DFT results

Cu₄Br₃Cl [Pm3̄m] by DFT-PBE (remark: without LO-TO splitting) → top zone-centre optical mode 139 1/cm
hcp Hf [P63/mmc], +1.5% biaxial strain in the (10-10) plane by DFT (r2SCAN) (remark: without LO-TO splitting) → top zone-centre optical mode 88 1/cm
GaScN2 [P3m1], on the lattice of GaAlN2 by MACE-MPA-0 (machine-learned potential) (remark: without LO-TO splitting) → top zone-centre optical mode 702 1/cm
BaIn₂ [P4/nmm], uniaxial strain ∥ [110]: -3% by DFT (r2SCAN) (remark: without LO-TO splitting) → top zone-centre optical mode 133 1/cm
TiNb [Cmmm] by SevenNet-l3i5 (machine-learned potential) (remark: without LO-TO splitting) → top zone-centre optical mode 176 1/cm
Pt₅AgCu₃Al₃ [P2/m] by EAM (force field) (remark: doubtful: it relaxed to a cell whose proportions differ from the given one's by over 8%; without LO-TO splitting) → top zone-centre optical mode 299 1/cm
CuPt-ordered InGaP2 [R3m], +3% biaxial strain in the (0001) plane, other dimensions held by MACE-MPA-0 (machine-learned potential) (remark: without LO-TO splitting) → top zone-centre optical mode 325 1/cm [lab value: unstrained InGaP2 (alloy, F-43m): highest zone-centre phonon = 372 cm⁻¹ (infrared transmission)]
Cu2InGaO4 [P-3m1], -1.2% uniaxial strain along [1-100] by DFT-PBEsol (remark: without LO-TO splitting) → top zone-centre optical mode 726 1/cm